HSE gives Cd5ZnS6 (space group No. 156) (-1% isotropic strain within the (0001) plane) a computed Eg (direct) of 2.328 eV.
HSE gives ordered Ga0.8Al0.2P (space group No. 160) a computed energy band gap of 2.31 eV.
MACE-MPA-0 (machine-learned potential) predicts that MoNiSi (space group No. 216) has an enthalpy of formation of 0.01 eV per atom.
GGA-PBE gives WMoCu3Al3 (space group Pmm2) an average volume per atom of 14.1 Å^3/atom.
Experiment gives AlN (P63mc) a volume of 10.43 Å³/atom (diffraction). PBEsol+D3 gives wurtzite AlN (space group P63mc) an average volume per atom of 10.4 Å^3/atom.
GGA-PBEsol predicts that ScGaN2 (space group P3m1) (remark: without LO-TO splitting) has an ω_max(Γ) of 617 cm^-1.
GGA-PBE predicts that ordered W0.5Mo0.5Co3 (space group No. 187) has an enthalpy of formation of -0.08 eV per atom.
GGA-PBE gives SnP (space group No. 194) (starting from the wurtzite structure) an average volume per atom of 26.2 Å^3/atom.
MEAM (force field) gives Fe9Co5Ni2 (space group No. 123) (under uniaxial strain of -1.2% in the [100] direction) a strain-induced change in total energy of 0.327 meV per atom and a σ (uniaxial, tension positive) of -0.767 GPa.
PET-OMAD-S (machine-learned potential) predicts that YSi2 (space group P6/mmm) (+3% biaxial strain in the (0001) plane, other dimensions held) (remark: without LO-TO splitting) has an ω_max(Γ) of 350 cm^-1.
GGA-PBEsol predicts that NaLiNb2O6 (space group R3) (at 3 GPa) has a volume strain εV of -2.572 %.
PW91 gives Rh2Al5 (space group P63/mmc) (+1.5% biaxial strain in the (10-10) plane) a density of states N(E) averaged over approximately EF ± 0.4 eV of 0.179 states/eV per atom.
GGA-PBEsol predicts that Ba2CoSi2O7 (space group P-421m) (spins alternating (100) planes) has a net magnetic moment μ of 0.00 μ_B/atom.
PBE+D3(BJ) gives 1T-SnSe2 (space group No. 164) (+1.5% isotropic strain within the (0001) plane) a lowest zone-centre optic mode frequency (negative when imaginary) of 125.7 cm^-1.
GGA-PBEsol predicts that SrB6 (space group No. 221) has a lowest zone-centre optic mode frequency (negative when imaginary) of 160.2 cm^-1.
rev-vdW-DF2 gives α-Bi2SeO5 (space group No. 39) (remark: doubtful) an electron effective mass m* of 0.66 m_e.
GGA-PBE predicts that Hf2NbTa2C5 (space group No. 44) has an average volume per atom of 11.7 Å^3/atom.
LDA gives CuSn2ZnO4 (space group P4mm) (remark: doubtful) a density of states N(E) averaged over approximately EF ± 0.2 eV of 0.309 states/eV per atom.
PET-MAD-S 1.6+D3(BJ) (machine-learned potential) predicts that pyrochlore AgSbO3 has a B0 of 143 GPa.
MACE-MPA-0 (machine-learned potential) predicts that LiAgTaNbO6 (space group R3) has an average volume per atom of 12.0 Å^3/atom.
rigid-ion Morse (force field) gives ordered Mg0.5Zn0.5O (space group No. 164) (under uniaxial strain of -1.2% in the [11-20] direction) a strain-induced change in total energy of 1.166 meV per atom and a σ (uniaxial, tension positive) of -3.379 GPa.
PBE+D3(BJ) predicts that TaMoSe4 (space group No. 187) has a B0 of 54 GPa.
As measured, SnO2 (P42/mnm) has a density of 7 g/cm³ (tetragonal) and a = 4.738, c = 3.188 Å (rutile, 299 K, X-ray diffraction). GGA-PBE gives rutile SnO2 (space group P42/mnm) a mass density of 6.632 g/cc, an average nearest-neighbor distance of 2.089 angstrom, a lattice parameter a of 4.828 angstrom, a c of 3.238 angstrom and an average nearest-neighbor distance at the 6-coordinate Sn site of 2.091 angstrom.
GGA-PBE predicts that CsCl-type SiRu (space group Pm-3m) (at 3 GPa) has an average volume per atom of 12.6 Å^3/atom.
GGA-PBE gives ordered Sn0.25Si0.75 (space group No. 156) a density of states N(E) averaged over approximately EF ± 0.2 eV of 0.084 states/eV per atom.
SevenNet-0 (machine-learned potential) gives InAg3O2 (space group No. 166) (remark: doubtful: it relaxed to a cell whose proportions differ from the given one's by over 8%) a B0 of 55 GPa.
GGA-PBE gives ordered In1.5Al0.5O3 (space group No. 146) (+1% isotropic strain within the (10-10) plane) a computed energy band gap of 1.86 eV.
HSE06@PBE gives KBiHf2O6 (space group No. 25) (under uniaxial strain of -1.5% in the [010] direction) a computed Eg (direct) of 4.977 eV.
GFN1-xTB (tight binding) gives ordered Hf0.25Ti0.75O2 (space group No. 8) (-0.5% isotropic strain within the (100) plane) a strain-induced change in total energy of 0.302 meV per atom and a mean in-plane stress σ∥ (positive = tensile) of -0.870 GPa.
GGA-PBEsol predicts that MoReS4 (space group P-6m2) has a density of states N(E) averaged over approximately EF ± 0.2 eV of 0.560 states/eV per atom.
GGA-PBEsol gives SrBaTi2O6 (space group No. 25) (fixed SrBaZr2O6 cell) an average nearest-neighbor distance of 2.092 angstrom and an average nearest-neighbor distance at the 6-coordinate Ti site of 2.089 angstrom.
GGA-PBE predicts that W2C (space group No. 60) (under uniaxial strain of +2.4% in the [001] direction) has a density of states N(E) averaged over approximately EF ± 0.4 eV of 0.473 states/eV per atom.